[MACE-MPA-0 (machine-learned potential)] Ba2Pd6GaAs (R-3m), -0.5% uniaxial strain along [0001]: volume = 22.6 Å³ per atom
[PET-MAD-S 1.6 (machine-learned potential)] monoclinic SSc6SiTe4 (C2/m, No. 12): lowest optical phonon at the zone centre (negative if imaginary) = 54.08 cm⁻¹
[HSE06] thortveitite (O7Sc2Si2) (C2/m, No. 12), pressure: 2.5 GPa: volume = 11.4 Å³ per atom [expt.: O7Sc2Si2 (C2/m) at ambient pressure: volume = 11.47 Å³/atom (diffraction)]
[rev-vdW-DF2] monoclinic CrF5 (C2/m, No. 12): mean distance from the Cr site to its 6 nearest neighbours = 1.800 Å
[HSE06] Cd3MgZn2Se5Te (Cm): lattice constant a = 14.16 Å, lattice constant b = 4.269 Å, lattice constant c = 12.07 Å, density = 5.106 g/cm³, mean distance to the nearest neighbour = 2.550 Å, β of the conventional cell = 115.3 °
[r2SCAN+D3(BJ)] triclinic C16H4Br4N4 (P-1, No. 2), biaxially strained by +3.6% in the (100) plane: volume = 14.1 Å³ per atom
[MACE-MPA-0 (machine-learned potential)] tetragonal Fe4Ni3Pd2Pt (P4mm, No. 99): bulk modulus = 181 GPa
[vdW-DF-cx] MgTi2C (R-3m): density of states within about 0.2 eV of the Fermi level = 0.564 states/eV per atom, mean Fermi velocity = 2.592 10⁵ m/s
[LDA] USb (Fm-3m): volume = 27.6 Å³ per atom [expt.: volume = 29.45 Å³/atom (diffraction)]
[PET-MAD-S 1.6 (machine-learned potential)] orthorhombic C3TaTi3 (Cmcm, No. 63), biaxially strained by +0.8% in the (010) plane: energy relative to the unstrained cell = 1.811 meV/atom, mean in-plane stress, positive in tension = 3.131 GPa
[LDA] tetragonal As3Sc2Ti (I4/mmm, No. 139): density of states within about 0.2 eV of the Fermi level = 0.442 states/eV per atom
[PET-MAD-S 1.6 (machine-learned potential)] orthorhombic F5ScSr (Immm, No. 71) (remark: without LO-TO splitting): top optical phonon = 541 cm⁻¹
[r2SCAN] monoclinic Ga2N4SnZn (Pm, No. 6): volume = 12.5 Å³ per atom
[r2SCAN] rhombohedral AlCo3Ti2 (R-3m, No. 166): volume = 12.6 Å³ per atom
[optB86b-vdW] monoclinic CdGe2Hg3P8Si2 (C2, No. 5): density of states within about 0.4 eV of the Fermi level = 0.195 states/eV per atom
[MACE-MPA-0 (machine-learned potential)] rhombohedral O8Sr3Ta2 (R-3m, No. 166), -1% [1-100] uniaxial strain: volume = 16.4 Å³ per atom